{"compound": "orthorhombic CS₂", "space_group": "Cmce, orthorhombic", "method": "r2SCAN+D3(BJ)", "volume [Å³/atom]": 25.5}
{"compound": "Ta6MoW4Ni", "space_group": "Imm2", "method": "BEEF-vdW", "volume [Å³/atom]": 16.8}
{"compound": "trigonal MnRu₂", "space_group": "P3̄m1, trigonal", "method": "DFT-PBEsol", "remark": "not the ground state", "volume [Å³/atom]": 13.0}
{"compound": "C3H3IN2O3", "space_group": "P21/m", "system": "at 3 GPa", "method": "MACE-MPA-0+D3(BJ) (machine-learned potential)", "volume [Å³/atom]": 12.0}
{"compound": "trigonal In₃GaN₃As", "space_group": "P3m1, trigonal", "method": "WC", "volume [Å³/atom]": 17.4}
{"compound": "tetragonal Zn₃FeLu₄", "space_group": "P4/mmm, tetragonal", "method": "DFT (r2SCAN)", "volume [Å³/atom]": 19.7}
{"compound": "C6H14N4O6", "space_group": "P21/c", "system": "+3% biaxial strain in the (100) plane", "method": "rVV10", "volume [Å³/atom]": 8.7, "experiment": "unstrained C6H14N4O6 (P21/c): volume = 9.46 Å³/atom (300 K, diffraction)"}
{"compound": "rhombohedral GaAu₂RuSc₄", "space_group": "R3̄m, rhombohedral", "method": "hybrid DFT (HSE06)", "volume [Å³/atom]": 18.5}
{"compound": "tetragonal PbNi₅Ge", "space_group": "P4/mmm, tetragonal", "method": "DFT-PBEsol", "volume [Å³/atom]": 13.1}
{"compound": "rhombohedral Al₇Sb₅As₂", "space_group": "R3m, rhombohedral", "system": "at 4.5 GPa", "method": "DFT (r2SCAN)", "volume [Å³/atom]": 25.8}
{"compound": "orthorhombic WTaAs₂", "space_group": "Imm2, orthorhombic", "method": "hybrid DFT (HSE06)", "volume [Å³/atom]": 16.5}
{"compound": "trigonal CuPd₂Sc₃", "space_group": "P3̄m1, trigonal", "method": "DFT (r2SCAN)", "volume [Å³/atom]": 17.6}